First-principles data

Compound & Space group & Case & Functional & Remark & Result & experiment \\
\hline
tetragonal trisodium phosphate & I-42m, No. 121 & - & M08-SO & - & computed minimum direct band gap 8.359 eV & - \\
monoclinic barium stannate & C2/m, No. 12 & - & r²SCAN+rVV10 & - & heat of formation -2.33 eV per atom & - \\
tetragonal Cs$_2$Na$_2$SIBr & I4mm, No. 107 & - & PBEsol & doubtful & orientationally averaged effective hole mass (harmonic average) 2.209 m_0 & - \\
BeAg₂GeSe₄ & I-42m & - & r2SCAN & - & heat of formation -0.36 eV per atom & - \\
hexagonal silicon diselenide & P6$_3$mc, No. 186 & - & r²SCAN+rVV10 & without LO-TO splitting & top zone-centre optical mode 482 cm^-1 & SiSe2 (bulk chain structure of edge-sharing tetrahedra, Ibam): highest zone-centre phonon 515 cm⁻¹ (Raman) \\
trigonal WSTe & P-3m1, No. 164 & +2.4% biaxial strain in the (0001) plane & PET-MAD-S 1.6+D3(BJ) (machine-learned potential) & - & cell volume per atom 22.3 Å^3/atom & - \\
tetragonal ordered Ga$_{0.75}$Al$_{0.25}$N & I-42m, No. 121 & +2.4% biaxial strain in the (001) plane & r2SCAN & - & cell volume per atom 11.4 Å^3/atom & - \\
trigonal GaBP$_2$ & P3m1, No. 156 & - & PBEsol & doubtful: the gap is so narrow that the bands may be crossed or inverted & computed minimum direct band gap 0.433 eV & - \\
tetragonal intermetallic NbRh$_2$Al$_3$ & P4/mmm, No. 123 & +2% biaxial strain in the (001) plane, other dimensions held & r2SCAN & - & mean NN distance 2.644 angstrom; minimum distance from Al to its nearest neighbors 2.590 angstrom; largest Al–ligand distance in the first coordination shell 3.008 angstrom & - \\
rhombohedral ordered ScSe$_{0.5}$S$_{0.5}$ & R3m, No. 160 & - & PBEsol & - & volumetric mass density 4.483 g/cm³; mean NN distance 2.646 angstrom; unit cell dimension a 3.621 angstrom; c-axis lattice parameter 19.66 angstrom; mean Sc-site bond distance (CN = 6) 2.656 angstrom & - \\
orthorhombic ordered In$_{0.2}$Ga$_{0.8}$P & Imm2, No. 44 & - & GAM & - & orientationally averaged effective hole mass (harmonic average) 0.276 m_0 & - \\
tetragonal LiLa$_2$AuO$_2$Te$_2$ & P-4m2, No. 115 & - & PBEsol & - & minimum optical phonon frequency ω$_{min}$ at the Γ point (imaginary modes negative) 39.54 cm^-1 & - \\
cubic intermetallic MgYCu$_2$ & Fm-3m, No. 225 & - & PET-OMAD-S (machine-learned potential) & - & cell volume per atom 17.7 Å^3/atom & - \\
rhombohedral CaLaNS & R3m, No. 160 & - & HSE06 & - & computed band-gap energy 2.90 eV & - \\
cubic intermetallic MnWV$_4$ & F-43m, No. 216 & - & AM05 & - & DOS near E$_F$ (about ±0.2 eV) 0.898 states/eV per atom; spin polarization near E$_F$ 61.57 %; largest local magnetic moment (spin contribution) 2.591 μB & - \\
rhombohedral ordered Ge$_{0.625}$Si$_{0.375}$ & R3m, No. 160 & -1.2% uniaxial strain along [11-20] & HSEsol & - & computed band-gap energy 0.85 eV & - \\